Sr6Cu3N5 (P4_2mc, tetragonal); GW (G0W0 from r2SCAN); calculated energy band gap 1.44 eV
Mg2IrPt (P4/mmm, tetragonal), 193Ir Mössbauer resonance; r²SCAN; quadrupole splitting (QS) at the Ir site 0.77 mm/s; Ir-site V_zz 4.99 ×10²¹ V/m²; asymmetry parameter η of the Ir EFG tensor 0.00
β′-molybdic oxide; r²SCAN; stabilisation energy of the electron polaron 159 meV
ZrTi3N4 (Pm-3m, cubic), palladium dissolved at low concentration; r²SCAN (remark: it replaces N); heat of solution ΔH_sol at the solubility limit 2.06 eV
In4Sn3O12 (P1, triclinic), In self-interstitial (In_i), in the growth limit that most favours this defect; r2SCAN with HSE06 band edges (remark: further charges may be stable); formation energy with the Fermi level at midgap -0.64 eV
Pr6RuBr10 (P-1, triclinic); r2SCAN+rVV10 shifted to the HSE06 gap (remark: 4f levels left out); absorption threshold for vertical transitions at α = 10 μm⁻¹ 1.93 eV
Zr4MnIr3 (I4/mmm, tetragonal); r²SCAN; Curie temperature (Tc) 389 K; mean-field ordering temperature 533 K; Curie-Weiss temperature θ_CW 533 K; stiffness constant D in the magnon dispersion E = Dq² 403 meV Å²; exchange constant A 3.5 pJ/m
Ca2AuGa4Al3 (P-4m2, tetragonal); r²SCAN; Au-site V_zz -8.85 ×10²¹ V/m²; asymmetry parameter η of the Au EFG tensor 0.00
YVO3 (P21/c); HSE; calculated direct band gap 2.80 eV [lab value: YVO3 (perovskite, Pnma): band gap 1.7 eV (single crystal, RIXS at O K edge)]
Sr6Al7O16 (I-43d, cubic), temp. 300 K; r²SCAN (remark: metallic, and in good metals electrons carry most of the heat; the lattice part leaves out scattering by electrons, so may be too high); κ_lat (grain size 100 nm) 2.4 W/(m·K); C_V per unit volume 1.88 MJ/(m³ K); heat-capacity-weighted phonon–phonon linewidth in per cent of frequency 2.0; size of cubic forces relative to harmonic forces in per cent for classical thermal motion 16
Rb4RhO4 (I4/m); r2SCAN + spin-orbit coupling; magnetocrystalline anisotropy constant 0.93 MJ/m³; magnetic anisotropy ΔE 1.1 meV per magnetic atom
Mg3Nb2O8 (Cmce, orthorhombic), Nb self-interstitial (Nb_i), in the growth limit that most favours this defect; r2SCAN with HSE06 band edges; defect formation energy of the +5 charge state for E_F at the valence band edge -14.78 eV; defect formation energy of the +4 charge state for E_F at the valence band edge -12.34 eV; defect formation energy of the +2 charge state for E_F at the valence band edge -4.45 eV; defect formation energy of the +1 charge state for E_F at the valence band edge -0.45 eV; defect formation energy of the -1 charge state for E_F at the valence band edge 9.62 eV; defect formation energy of the -2 charge state for E_F at the valence band edge 15.18 eV
SrLaO2(O2) (Cm, monoclinic); r²SCAN; Sr rms displacement from equilibrium along a, ⟨u_a²⟩^(1/2), at 298 K 0.087 angstrom; rms displacement u_rms of Sr along [010] at T = 298 K 0.091 angstrom; Sr c-axis RMS displacement at 298 K 0.091 angstrom; La rms displacement from equilibrium along a, ⟨u_a²⟩^(1/2), at 298 K 0.076 angstrom; rms displacement u_rms of La along [010] at T = 298 K 0.079 angstrom; La c-axis RMS displacement at 298 K 0.086 angstrom
BaMgCuGa (R3m, rhombohedral); r²SCAN; Ba-site V_zz -14.8 ×10²¹ V/m²; asymmetry parameter η of the Ba EFG tensor 0.00; magnitude of e²qQ/h at the Ba site 84.5 MHz; highest pure quadrupole resonance frequency of barium 42.2 MHz; Mg-site V_zz 3.14 ×10²¹ V/m²; asymmetry parameter η of the Mg EFG tensor 0.00
In3GaO6 (Ia-3), at 300 K; r²SCAN; phonon frequency at which cumulative κ_lat reaches 50% of the total 56 1/cm; phonon frequency at which cumulative κ_lat reaches 90% of the total 122 1/cm
PuV3O9 (C2/c, monoclinic); r2SCAN+U; distance to the convex hull 35 meV per atom
CuGa2AsS2 (I-4m2); r²SCAN; one-dimensional rms displacement of Cu atoms at 0 K 0.053 angstrom; one-dimensional rms displacement of Ga atoms at 0 K 0.043 angstrom; one-dimensional rms displacement of As atoms at 0 K 0.040 angstrom; one-dimensional rms displacement of S atoms at 0 K 0.049 angstrom
CrCo2Ir (Amm2); r2SCAN + spin-orbit coupling; orbital magnetic moment of iridium with spins along the a axis 0.090 Bohr magnetons; Ir orbital moment for magnetization along the c axis 0.106 Bohr magnetons
Y2Ir2ZnAl (Ibam, orthorhombic); r²SCAN; Ir-site V_zz -10.0 ×10²¹ V/m²; asymmetry parameter η of the Ir EFG tensor 0.23; magnitude of e²qQ/h at the Ir site 198 MHz; highest pure quadrupole resonance frequency of iridium 99.7 MHz
Bi2Te2O5(TeO3)2 (P21/c), electrons; r2SCAN + spin-orbit coupling (remark: The electrons are so heavy that they may hop rather than move in bands, which the calculation assumes); S at carrier concentration 1e+18 cm⁻³ and T = 300 K -686 μV/K; S at carrier concentration 1e+19 cm⁻³ and T = 300 K -488 μV/K; S at carrier concentration 1e+20 cm⁻³ and T = 300 K -290 μV/K; S at carrier concentration 1e+21 cm⁻³ and T = 300 K -104 μV/K
Ga3AsTeSe2 (Cm, monoclinic); r2SCAN+rVV10 and r2SCAN; hole polaron effective mass 0.42 m₀
Fe2RuPt8 (C2/m); r²SCAN; asymmetry parameter η of the Ru EFG tensor 0.20
La3PN5 (I4/mcm, tetragonal); r2SCAN + spin-orbit coupling; magnetocrystalline anisotropy constant -0.012 MJ/m³; magnetic anisotropy ΔE -0.0094 meV per magnetic atom
RaPbSi2O6 (Cmcm, orthorhombic), temp. 300 K; r²SCAN; lattice thermal conductivity κ_L of an individual 100 nm crystallite along the a axis 1.4 W/(m·K); κ_L along c in a single 100 nm grain 2.3 W/(m·K)
YSi3N5 (P2_12_12_1, orthorhombic); r²SCAN (remark: signs depend on the cell's orientation); Pockels coefficient r41 0.10 pm/V
PtCu2AuZn4 (Pmm2, orthorhombic), 197Au Mössbauer resonance; r²SCAN; quadrupole splitting (QS) at the Au site -0.13 mm/s
Au2CuGe (P4/mmm, tetragonal); r²SCAN; Au-site V_zz -16.1 ×10²¹ V/m²; asymmetry parameter η of the Au EFG tensor 0.00; magnitude of e²qQ/h at the Au site 213 MHz; highest pure quadrupole resonance frequency of gold 106 MHz
SrCoZnGe2 (I-4m2, tetragonal); r²SCAN; Sr-site V_zz 0.09 ×10²¹ V/m²; asymmetry parameter η of the Sr EFG tensor 0.09; magnitude of e²qQ/h at the Sr site 0.655 MHz; highest pure quadrupole resonance frequency of strontium 0.109 MHz; Co-site V_zz -7.14 ×10²¹ V/m²; asymmetry parameter η of the Co EFG tensor 0.60
Ca2IrCu3Ge4 (P-4m2); r²SCAN; C12 58.3 GPa
BaAlF6 (R-3m); r²SCAN; reflectivity at 450 nm 3 %; reflectivity at 633 nm 2 %; reflectivity at 650 nm 3 %
Rb3Na2InF9 (P-3m1, trigonal); HSE; largest unsigned sphere-projected magnetic moment among fluorine sites 0.34 Bohr magnetons
Sr3Ru2O9 (P-1, triclinic); r²SCAN; electron band mass 14.00 m₀